crystal; symmetry; case; method; remark; result; measured
monoclinic AgZn2F5; C2/m; -; DFT-HSE06; -; calculated energy gap 3.4 eV; -
monoclinic YAgW2O8; C2/m; -; DFT-r2SCAN; -; calculated EP at the smallest direct gap 0.02 eV; -
monoclinic Bi4MgO9; P2/c; -; DFT-HSE06; -; "a-axis lattice thermal conductivity at 300 K (BTE, HSE06) 1.10 W/m-K; HSE06-BTE κl ∥ b at 300 K 1.22 W/m-K; BTE-predicted c-direction phonon thermal conductivity κph at 300 K in HSE06 1.38 W/m-K; Λ50 at 300 K (phonon BTE, HSE06) 3.4 nm; κL,avg (300 K, isotopically pure, BTE, HSE06) 1.23 W/m-K; 4-phonon scattering normalised by total scattering for heat-transporting modes at 300 K (phonon Boltzmann equation, HSE06 hybrid DFT) 12.5 %"; -
monoclinic ordered Ta0.5Nb2.5C2; C2/m; -; the Boltzmann equation for a metal (on r²SCAN's electron-phonon coupling, with PBEsol's spin-orbit correction); -; "r2SCAN electron mean free path at 300 K, including any spin-orbit correction 7.3 nm; r2SCAN electron-phonon resistivity at 300 K, SOC-corrected where applicable 33.07 uOhm cm; ρ(300 K) for 8 nm × 8 nm wire (r2SCAN, SOC-corrected where applicable) 43.0 uOhm cm; electron Drude lifetime τD at T = 300 K from r2SCAN, with spin–orbit correction if any 14.4 fs; resistivity anisotropy ρ_max/ρ_min (r2SCAN, with any spin-orbit correction) 2.25; phonon-limited resistivity at 300 K along the most conductive direction (r2SCAN, with any spin-orbit correction) 25.09 uOhm cm"; -
tetragonal MgZr3Zn4(100) surface; I4/mmm; -; DFT-r2SCAN; -; surface energy 1.6 J m-2; -
monoclinic Cu2ZnGeTeS3; Cm; temperature: 900, carriers: electrons, doping: 19; DFT-r2SCAN; -; "deformation potential constant E1 for electrons 5.5 eV; high-frequency dielectric constant ε∞ used in the AMSET calculation 9.6"; -
SrNb2O6; P21/c; (10-1) surface; DFT-r2SCAN; -; surface energy 1.0 J m-2; -
orthorhombic TlFeBr3; Pnma; -; r²SCAN+rVV10; -; calculated energy gap 1.2 eV; -
orthorhombic Sc7Ir2S2; Imm2; -; DFT-r2SCAN; -; incompressibility 98 GPa; -
bazirite (BaZrSi3O9); -; -; DFT-r2SCAN; -; formation enthalpy -3.3 eV atom⁻¹; -
Fe5Co4Ge; R-3m; -; DFT-PBEsol; -; "intrinsic (phonon-limited) resistivity along the easy transport direction at 300 K 4.80 uOhm cm; average phonon-limited current spin polarization 89 %; magnitude of the mean phonon-limited current spin polarization 89 %; maximum current spin polarization in any direction (electron–phonon scattering only) 96 %"; -
monoclinic CaGeSe2; Pm; -; AMSET without the carriers' screening of phonons (r²SCAN's bands fitted to HSE06's, with spin-orbit coupling); -; "POP share of the total hole scattering rate at 900 K (pure crystal) 91 %; ratio of the maximum p-type power factor along the best axis to the worst-axis power factor at the same carrier concentration (AMSET, 900 K) 3.6; p-type PF_max (AMSET, best axis, 900 K) 24.0 μW/(cm K²); hole conductivity σp from AMSET (10¹⁹ holes/cm³, 900 K) 27 S/cm; μh (p = 10¹⁹ cm⁻³, 900 K, AMSET) 17 cm²/(V s)"; -
tetragonal KAg2AsO4; I-42m; -; DFT-r2SCAN; -; formation enthalpy -1.1 eV atom⁻¹; -
orthorhombic AlI2Cl5; Pmn2_1; -; DFT-HSE06; -; calculated energy gap 2.6 eV; -
Bi24Ta2O41; P222; -; DFT-r2SCAN; -; "ε_inf 5.53; lowest optical phonon frequency at Γ 22 cm⁻¹; highest optical phonon frequency for q → 0 including the nonanalytic term 830 cm⁻¹; mean infrared-active phonon frequency 43 cm⁻¹"; -
tetragonal HfAu(001) surface; P4/nmm; -; DFT-PBEsol; -; surface energy 1.6 J m-2; -
rhombohedral InSbTe2; R3m; -; DFT-HSE06; -; calculated energy gap 0.0 eV; -
tetragonal Ti2SnO6; P4_2/mnm; no spin; DFT-r2SCAN; -; formation enthalpy -2.8 eV atom⁻¹; -
monoclinic La2Sn2O7; P2_1/c; -; DFT-r2SCAN; -; "density ρ 6.26 g/cm3; energy above the convex hull of competing phases 196 meV per atom; energy of cohesion 5.73 eV atom⁻¹"; -
BaLaInO4; Pca21; -; DFT-HSE06; -; formation enthalpy -2.6 eV atom⁻¹; -
Sc3Co4P4; Immm; gap: HSE06; r²SCAN, with independent particles; -; "film thickness required to reach an optical density of 3 at 193 nm 53 nm; n_film(193 nm) 2.01; k (film, λ = 193 nm) 1.99"; -
cubic HfNiBi; F-43m; -; DFT-r2SCAN; -; net magnetization 0.0 μB/atom; -
tetragonal LaSnO(201) surface; P4/nmm; -; r²SCAN+rVV10; -; workfunction 3.1 eV; -
cubic MgTe; F-43m; temperature: 600, bands: hse06, carriers: electrons, doping: 19; perturbation theory (r²SCAN); -; high-frequency dielectric constant ε∞ used in the AMSET calculation 5.0; -
cubic Nd2Sn2O7; Fd-3m; -; DFT-r2SCAN; -; formation enthalpy -2.8 eV atom⁻¹; formation enthalpy = -3061 kJ/mol (drop solution calorimetry with the oxides' enthalpies)
monoclinic YVO2(SeO3)2; P2_1/c; -; phonons at Γ and the response to a field (r²SCAN); -; "εs (AMSET input) 7.5; effective polar optical phonon energy 50 meV"; -
Ho3GeSe2; Immm; -; DFT-r2SCAN; -; "density ρ 8.38 g/cm3; energy above the convex hull of competing phases -18 meV per atom; density of states at the Fermi energy 0.26 per eV per atom"; -
orthorhombic TlMoO2(PO4); Fddd; -; DFT-r2SCAN; -; incompressibility 46 GPa; -
rhombohedral Ca3ZnO4; R-3c; -; DFT-r2SCAN; -; "density ρ 3.94 g/cm3; energy above the convex hull of competing phases 159 meV per atom; energy of cohesion 5.05 eV atom⁻¹"; -
orthorhombic BeSiN2; Pna21; (210) surface; r²SCAN+rVV10; may be polar; surface energy 3.0 J m-2; -
hexagonal Ca5P3F; P6_3/mcm; -; r²SCAN+rVV10; -; calculated energy gap 1.0 eV; -
tetragonal spinel CuCr2O4; -; gap: own, wavelength: 248, period: 100, width: 30, height: 150; r²SCAN+U, with independent particles; -; "n_film(248 nm) 2.61; k (film, λ = 248 nm) 0.55"; -